Simulation summary

* Ta4Ir5Sb5 in I-4: PBEsol cell volume per atom 20.7 Å³ per atom
* IrSiP in Pmn21, #31: PET-OMat-S (machine-learned potential) cell volume per atom 15.4 Å³ per atom
* Ta2GaInO8 in Cm, #8: PBEsol cell volume per atom 13.4 Å³ per atom
* PdCoFe10 in C2/m, #12, uniaxially strained by -1% along [010]: EAM (force field) cell volume per atom 11.8 Å³ per atom
* Cd2AuAg3O8 in P-1, #2, (010)-plane biaxial strain: -3.6%: r²SCAN cell volume per atom 12.1 Å³ per atom
* LaCa3Se4 in Cmmm, #65: r²SCAN cell volume per atom 26.8 Å³ per atom
* Al2SrO4 in P21, #4, (010)-plane biaxial strain: -1%: r²SCAN cell volume per atom 13.6 Å³ per atom [experimental value: unstrained Al2SrO4 (P21): volume = 13.71 Å³/atom (diffraction)]
* C7H5NO5 in P-1, #2, (100)-plane biaxial strain: -1.6%: rVV10 cell volume per atom 9.6 Å³ per atom [experimental value: unstrained C7H5NO5 (P-1): volume = 9.91 Å³/atom (120 K, diffraction)]